Calculated properties

R-phase FeBiO3
functional: r²SCAN
formation energy: -1.48 eV/atom

intermetallic HfNbCu [No. 129]
functional: r²SCAN
shear modulus: 57 GPa
Young's modulus: 152 GPa

manganese vanadium oxide MnV2O5 [No. 63]
functional: a search for hops corrected in HSE06 (with a learned potential, which alone relaxed some or all structures)
remark: here with no correction for the supercell's size
migration barrier for interstitial Cu along the easiest path, by HSE06: 0.583 eV

bcc Ba
functional: r²SCAN
shear modulus: 6 GPa
Young's modulus: 15 GPa
expt.: shear modulus = 4.9 GPa (bcc), Young's modulus = 12.8 GPa (bcc, 300 K, annealed)

Ce2Ru3Ir3B4 [P6/mmm], (21-31) surface
functional: r²SCAN
surface energy: 2.44 J/m2

barium strontium gold silicide BaSrAuSi3 [No. 69], neutral Au vacancy (VAu), Au-rich
functional: r²SCAN
formation energy: 2.24 eV

AlCdPSe [No. 160]
functional: r²SCAN
volume: 24.0 Å³/atom

ordered Cd0.8Zn0.2Te [No. 119]
functional: r2SCAN+rVV10
bulk modulus: 44 GPa

PbBa2B6O12 [No. 148]
functional: DD-r2SCANH with spin-orbit coupling
excess of the least direct gap over the band gap by DD-r2SCANH: 0.19 eV

(0001)-oriented rhombohedral Sb surface [No. 166]
functional: r2SCAN+rVV10
work function: 4.26 eV
expt.: Sb (R-3m): work function = 4.7 eV

Th7Os3 [P63mc]
functional: r²SCAN
magnetic moment: 0.00 μB/atom

barium gold silicide BaAu3Si [No. 107]
functional: r²SCAN
density: 11.09 g/cm³
energy above competing phases: 26 meV/atom
cohesive energy: 3.98 eV/atom
states at Fermi level: 0.44 per eV per atom

stibnite-type Bi2S3
functional: HSE06 with spin-orbit coupling
excess of the least direct gap over the band gap by HSE06 with spin-orbit coupling: 0.02 eV
narrowing of HSE06's band gap by spin-orbit coupling: 0.52 eV

(331)-oriented intermetallic PdAlSn surface [No. 216]
functional: r²SCAN
surface energy: 1.02 J/m2

Al2ZnGeN4 [No. 121]
functional: HSE
calculated least direct gap: 4.25 eV
calculated band gap with spin-orbit coupling: 4.24 eV
density: 4.75 g/cm³
energy above competing phases: 13 meV/atom

silver cadmium aluminum selenide AgCd2AlSe4 [No. 121]
functional: an optimally tuned hybrid (PBE-based)
tuned share of exact exchange at short range: 35.3 %
spread of the Wannier function that it's tuned on: 2.70 Å²

(010)-oriented wolframite WNiO4 surface
functional: r2SCAN+U+rVV10
semilocal electron affinity: 3.80 eV
semilocal ionisation energy: 6.92 eV

yttrium bismuth sulfide Y3BiS6 [No. 11]
functional: r2SCAN+rVV10
volume: 23.7 Å³/atom

BaTe2O6 [No. 63]
functional: HSE06+D3
volume: 14.2 Å³/atom

InGaBi2 [I-42d]
functional: r2SCAN+rVV10
resistivity times mean free path: 591.1 10⁻¹⁶ Ω m²
resistivity times mean free path, along the best axis: 590.8 10⁻¹⁶ Ω m²
resistivity times mean free path, along the worst axis: 591.7 10⁻¹⁶ Ω m²
spin polarisation of the current, negative for the minority spin: 0.00 %

niobium nitride NbN [No. 225]
functional: r2SCAN+rVV10
volume: 10.7 Å³/atom
expt.: volume = 10.47 Å³/atom (diffraction)

silver scandium selenide AgScSe2 [No. 164]
functional: a search for surface states (r2SCAN)
calculated reach of empty surface states into the gap: 0.00 eV
calculated reach of filled surface states into the gap: 0.00 eV
calculated part of the gap that surface states fill: 0.00 eV

intermetallic Li2FePd3 [No. 65]
functional: r²SCAN
magnetic moment: 0.67 μB/atom

MgAg2GeSe4 [No. 82], substitutional B impurity at the Ge site (BGe)
functional: r2SCAN+rVV10, against HSE06's band edges
defect's donor level, below the conduction-band bottom: 1.50 eV
defect's acceptor level, above the valence-band top: 0.12 eV
defect's deepest level, from the nearer band edge: 0.12 eV